Simulation summary

* Bi$_{6}$In$_{3}$CaSr$_{2}$ in C2/m: PET-MAD-S 1.6 (machine-learned potential) polycrystalline shear wave velocity 1.209 km s⁻¹, Θ$_{D}$ (elastic) 129.2 K
* zirconium disulfide in R$\bar{3}$m, biaxially strained by +3% in the (0001) plane: rev-vdW-DF2 energy difference ΔE with respect to the unstrained lattice 17.85 meV/atom, average in-plane stress (tensile positive) 4.053 GPa
* ScHfTaO6 in P42nm, +4.5% uniaxial strain along [100], other dimensions held: r2SCAN meta-GGA lowest q = 0 optical phonon frequency ν$_{opt}$ (minus sign if imaginary) 54.95 cm^-1, ⟨ε$_{∞}$⟩ 4.652, directionally averaged long-wavelength refractive index 2.157
* PtPbZrS$_{6}$ in P3m1: rVV10 modulus of rigidity (Hill average) 21.79 GPa, isotropic Young's modulus in the Voigt–Reuss–Hill (VRH) scheme 55.86 GPa, elastic stiffness c11 132.6 GPa, elastic stiffness c12 36.98 GPa, elastic stiffness c13 19.97 GPa, elastic stiffness c33 38.66 GPa
* SrAuGe3 in I4mm: HSE06 hybrid DFT computed band-gap energy 0.0 eV
* MoWS$_{3}$Se in P3m1, at 2 GPa: vdW-DF3-opt1 computed E$_{g}$^dir 1.185 eV
* AlPd$_{2}$HfSr in I$\bar{4}$m2: LAK computed band-gap energy 0.0 eV
* InYS$_{2}$ in R$\bar{3}$m, keeping the ScInS$_{2}$ lattice: HSE06 hybrid DFT computed E$_{g}$^dir 1.915 eV
* YAsO$_{3}$ in R3m, keeping the InAsO$_{3}$ lattice: TM computed band-gap energy 4.0 eV
* Mo$_{3}$Ta in Fm$\bar{3}$m: PET-OMat-S (machine-learned potential) formation enthalpy -0.1 eV per atom
* In$_{2}$Zn in I4/mcm: WC average DOS within approximately ±0.2 eV of the Fermi level 0.373 states/eV per atom
* B$_{2}$ClBr$_{5}$ in Pm: vdW-DF (remark: without LO-TO splitting) highest phonon wavenumber at q = 0 (without LO–TO splitting) 842 cm^-1
* InPt$_{3}$ in R$\bar{3}$m: r2SCAN meta-GGA average DOS within approximately ±0.4 eV of the Fermi level 0.656 states/eV per atom
* AlTi$_{2}$LaC in P4/mmm: PET-OMat-S (machine-learned potential) (remark: without LO-TO splitting) highest phonon wavenumber at q = 0 (without LO–TO splitting) 530 cm^-1
* TaLaN$_{2}$S in P4mm: SCAN+rVV10 conduction-band effective mass 0.49 mₑ
* gahnite (zinc aluminate), -1.5% uniaxial deformation along [110]: r2SCAN meta-GGA (remark: without LO-TO splitting) highest phonon wavenumber at q = 0 (without LO–TO splitting) 787 cm^-1 [lab value: unstrained ZnAl2O4 (Fd-3m): highest zone-centre phonon 758 cm⁻¹ (single crystal, Raman)]